Compound; Symmetry; System; experiment; Method; Remark; Result
BiCa4Te2I; I4/mmm; -; -; PET-OMat-S (machine-learned potential); -; min. optical phonon freq. at Γ (imag. as negative) 46.59 cm^-1
HgBeGe2P4; I-4; -; -; hybrid DFT (HSE06); -; formation energy -0.2 eV per atom
CdZnRbBO3Cl2; R3; -; -; DFT-PBEsol; -; volume 23 A^3/atom
ZnTe; F-43m; -0.5% biaxial strain in the (001) plane; unstrained ZnTe (F-43m): band gap = 2.26 eV (298 K); DFT (r2SCAN); -; calculated band gap E_g 1.8 eV
ordered RbMg0.5Cd0.5F3; Fm-3m; -; -; PET-MAD-S 1.6 (machine-learned potential); -; volume 15 A^3/atom
CrCuO2; Cmcm; -3% uniaxial strain along [100]; unstrained CrCuO2 (R-3m): volume = 10.91 Å³/atom (diffraction); DFT-PBEsol; -; volume 10 A^3/atom
CaIrRuGe2; I-4m2; -; -; hybrid DFT (HSE06); -; volume 18 A^3/atom
RuPbF6; R-3; -; -; DFT-PBEsol; -; "near-Fermi-level density of states (DOS, window half-width ≈ 0.2 eV) 0.881 states/eV per atom; near-E_F spin polarization -100 %; largest atomic spin magnetic moment 1.253 μB"
ordered TcAs1.5P2.5; P1; -; -; HISS; -; calculated band gap E_g 1.2 eV
WVS4; Amm2; on the lattice of NbWS4; -; HSE06+D3(BJ); doubtful; total magnetic moment per atom 0.2 Bohr magnetons per atom
CdLa2Ba; P4mm; -; -; r2SCAN+SOC; -; formation energy -0.1 eV per atom
PtSeO4; I-4; on the lattice of PtSO4; -; M06-SX; -; calculated smallest direct gap 4.009 eV
PtKF6; R-3; -; -; hybrid DFT (HSE06); -; near-Fermi-level density of states (DOS, window half-width ≈ 0.2 eV) 0.784 states/eV per atom
half-Heusler RuTaSb; -; +3.6% uniaxial strain along [001]; -; DD-RSH-CAM; -; calculated band gap E_g 1.0 eV
AlGa2NP2; I-4m2; -; -; PET-OMAD-S (machine-learned potential); -; "Hill-averaged shear modulus G_H 50.94 GPa; VRH-averaged elastic modulus E 131.2 GPa; single-crystal elastic constant C11 181.0 GPa; single-crystal elastic constant C12 45.04 GPa; single-crystal elastic constant C13 82.59 GPa; single-crystal elastic constant C33 144.2 GPa"
C54 TiSi2; -; +2.4% uniaxial strain along [001]; -; PBEsol+DMFT; -; "largest paramagnetic-state d-shell local moment at long times 0.088 μB; maximum instantaneous local moment of a d shell 1.640 μB; mass enhancement factor 1.099"